Calculated properties

formula; symmetry; case; functional; remark; calculated bandgap [eV]; experiment
Nb₅Pd₂; I4/mmm, tetragonal; (100) surface plane, 8.2 Å thick film; HSE06 hybrid DFT; -; 0.00; -
RbHgBr₃; C2/m, monoclinic; -; HSE06 hybrid DFT; -; 3.46; -
TiVGe; P4/nmm, tetragonal; (001) surface plane, 21.0 Å thick film; DFT (PBEsol); -; 0.00; -
TiBi₂; Fddd, orthorhombic; (100) surface plane, 7.2 Å thick film; r2SCAN+SOC; -; 0.00; -
ScZrS; P4/nmm, tetragonal; (100) surface plane, 7.2 Å thick film; HSE06 hybrid DFT; -; 0.00; -
InGa₃BP₅; R3m, rhombohedral; (112̄0) surface plane, 5.7 Å thick film; HSE06 hybrid DFT; doubtful: the cells may differ in a second way, such as a distortion that only some of them made, so their differences needn't come from the stated change; 0.77; -
Y₃NiGa₃Sn₂; P6̄2m, hexagonal; (101̄0) surface plane, 6.2 Å thick film; HSE03; -; 0.00; -
MgZrRh; P4/nmm; -; r2SCAN meta-GGA; -; 0.00; -
Pd₂In; Pnma, orthorhombic; (010) surface plane, 10.4 Å thick film; r2SCAN meta-GGA; -; 0.00; -
SrH₄N₂; I4₁/amd, tetragonal; -; HSE06 hybrid DFT; -; 3.76; -
PbSnTe₂; R3̄m, rhombohedral; (112̄0) surface plane, 9.0 Å thick film; DFT-LDA; -; 0.60; -
bowieite (rhodium(III) sulfide); -; (010) surface plane, 11.9 Å thick film; HSE06 hybrid DFT; -; 0.66; bulk Rh2S3 (Pbcn): band gap 0.8 eV (300 K, thermal activation)
Ta3Mn; P4/mmm; (110) surface, 6.6 Å film; HISS+SOC; -; 0.00; -
Ti₂Pd₂Ag; P4/mbm, tetragonal; (100) surface plane, 11.1 Å thick film; DFT (PBEsol); -; 0.00; -
Nb₈Cu₃NiAl₁₂; R3̄m, rhombohedral; -; SOGGA; -; 0.00; -
CsRbNa₂Se₂; P4mm, tetragonal; -; LC-ωPBE; -; 7.53; -